DFT results

CuAu-I-type GaSb0.5As0.5 by HSE -> theoretical band gap 0.69 eV [measured: GaSb0.5As0.5 (alloy, F-43m): band gap = 0.81 eV]
A-type Y2O3 in P-3m1, trigonal by GW (G0W0 from PBE) -> theoretical band gap 5.88 eV [measured: Y2O3 (Ia-3): band gap = 5.6 eV (approximate value)]
Ge2Si in Pmn21, orthorhombic by HSE -> theoretical band gap 1.06 eV
Pb2SrCaTi4O12 in I4/mmm, tetragonal by PBE0 -> theoretical band gap 4.00 eV
BaPbZr2O6 in Cm, -0.75% biaxial strain in the (100) plane by mBJ -> theoretical band gap 4.37 eV
InGaSeTe in Ima2, orthorhombic, (001) biaxial strain, ε = -2.4% by r²SCAN -> theoretical band gap 0.57 eV
YSc2InN4 in I4/mmm, -2.4% uniaxial strain along [110] by GGA-PBE -> theoretical band gap 0.62 eV
ordered Sn0.5Ge0.5O in Cmc21, orthorhombic by DFT-LDA -> theoretical band gap 1.44 eV
Ca2MgZn3O6 in R3, rhombohedral by HSE06@PBE -> theoretical band gap 3.33 eV
Zn3InScO6 in R3m, rhombohedral by GGA-PBE -> theoretical band gap 1.28 eV
MnCd in Pm-3m, cubic by RPBE (remark: not the ground state) -> theoretical band gap 0.00 eV
CrCoCl6 in R3, rhombohedral by rev-vdW-DF2 -> theoretical band gap 1.01 eV
ZrWO5 in I4mm by GGA-PBE -> theoretical band gap 1.46 eV
WMo2VS8 in Imm2, +0.75% shear strain between [001] and [010] by GFN1-xTB (tight binding) (remark: doubtful: it relaxed to a cell whose proportions differ from the given one's by over 8%) -> theoretical band gap 0.00 eV
CsRbFCl in P4mm, +1% uniaxial strain along [110] by HSE06@PBE -> theoretical band gap 6.21 eV
GeBi2Se2Te2, 2D form, uniaxial strain εyy = +2%, y in-plane and ⊥ shortest lattice vector by r²SCAN (remark: doubtful: so small a gap may close between the k-points) -> theoretical band gap 0.02 eV
Ti4NbN5 in R-3m, rhombohedral, under uniaxial strain of +3% in the [0001] direction by DFT-LDA -> theoretical band gap 0.00 eV
InGa2N3 in I-4m2, tetragonal by HSE06@PBE -> theoretical band gap 1.76 eV
Sr2GeMnO6 in P-3m1 by GGA-PBE (remark: not the ground state) -> theoretical band gap 1.43 eV
YGa2N3 in Cm by GGA-PBE -> theoretical band gap 1.03 eV
Ti2CS2 in I4/mmm, tetragonal by r²SCAN -> theoretical band gap 0.00 eV
ZrPtNi2Si4 in Pm, monoclinic, at a pressure of 8 GPa by GGA-PBE -> theoretical band gap 0.00 eV
ordered AlP0.5As0.5 in R3m, rhombohedral, (0001) biaxial strain, ε = -0.75% by GGA-PBE -> theoretical band gap 1.34 eV
h-WO3 in P6/mmm, hexagonal by HSE -> theoretical band gap 1.68 eV [measured: WO3 (hexagonal, P6/mmm): optical gap = 3.17 eV (nanostructure, hydrothermal nanosheet film grown with 20% ethanol, UV-Vis Tauc plot)]
MnFe2Ni9 in P-3m1, trigonal, (0001) biaxial strain, ε = -0.75% by r²SCAN -> theoretical band gap 0.00 eV
Ga2PCl in P-6m2, hexagonal by GGA-PBE -> theoretical band gap 0.80 eV
beta-Sn3N4 by PBEsol+D3(BJ) (remark: doubtful: the gap is so narrow that the bands may be crossed or inverted) -> theoretical band gap 0.14 eV [measured: Sn3N4 (Fd-3m): band gap = 1.6 eV (powder, soft X-ray absorption and emission spectroscopy)]
Cd4P6ICl in C2, monoclinic, (010) biaxial strain, ε = -1.6% by DFT-LDA -> theoretical band gap 1.05 eV
Ge11Si in P3m1 by HSE06+D3(BJ) -> theoretical band gap 0.88 eV
AlB2N3 in Cm, monoclinic by HSE06@PBE -> theoretical band gap 4.11 eV
YScTa2O8 in P2, +1.5% biaxial strain in the (001) plane, other dimensions held by GLLB-SC -> theoretical band gap 6.86 eV
ordered In0.5Al0.5N in P3m1, trigonal by PBE0 -> theoretical band gap 2.90 eV [measured: In0.5Al0.5N (alloy, wurtzite, P63mc): optical gap = 2.56 eV (film, sputtered on sapphire, degenerate n-type 10^20-10^21 cm-3, Burstein-Moss shifted)]